{"formula": "orthorhombic CsPbBr3", "sg": "Pnma", "measured": "volume = 39.83 Å³/atom (diffraction)", "xc": "PBEsol", "V/N [Å³ per atom]": 37}
{"formula": "TaAs", "sg": "I41md", "case": "+3% biaxial strain in the (110) plane", "xc": "r2SCAN", "V/N [Å³ per atom]": 18}
{"formula": "GeC5Si2", "sg": "Cm", "case": "uniaxial strain ε = -2% along [100]", "xc": "PBE", "V/N [Å³ per atom]": 9}
{"formula": "CsNbWO6", "sg": "Imma", "xc": "r2SCAN", "V/N [Å³ per atom]": 16}
{"formula": "nevskite (BiSe)", "sg": "P-3m1", "measured": "BiSe (Fm-3m): volume = 26.87 Å³/atom (diffraction)", "xc": "GFN1-xTB (tight binding)", "V/N [Å³ per atom]": 27}
{"formula": "ordered In0.75Ga0.25P0.25As0.75", "sg": "Pmm2", "case": "uniaxial strain ε = -0.75% along [100]", "xc": "LAK", "V/N [Å³ per atom]": 27}
{"formula": "HgV2P4O14", "sg": "P-1", "case": "-3% biaxial strain in the (010) plane", "measured": "unstrained HgV2P4O14 (P-1): volume = 12.29 Å³/atom (diffraction)", "xc": "SevenNet-l3i5 (machine-learned potential)", "V/N [Å³ per atom]": 13}
{"formula": "GeBiSb3Te7", "sg": "P3m1", "xc": "rev-vdW-DF2", "V/N [Å³ per atom]": 32}
{"formula": "MgPtAgGa", "sg": "F-43m", "case": "at a pressure of 4 GPa", "xc": "PBE", "V/N [Å³ per atom]": 16}
{"formula": "SeMoO6", "sg": "P4/mmm", "xc": "PBEsol+U", "V/N [Å³ per atom]": 13}
{"formula": "zinc-blende InP", "sg": "F-43m", "case": "(001)-plane biaxial strain: +1%", "measured": "unstrained InP (F-43m): volume = 25.41 Å³/atom (diffraction)", "xc": "LDA", "V/N [Å³ per atom]": 25}
{"formula": "V3B4", "sg": "Immm", "case": "(010)-plane biaxial strain: -1%", "measured": "unstrained V3B4 (Immm): volume = 8.62 Å³/atom (295 K, diffraction)", "xc": "PET-MAD-S 1.6 (machine-learned potential)", "V/N [Å³ per atom]": 8}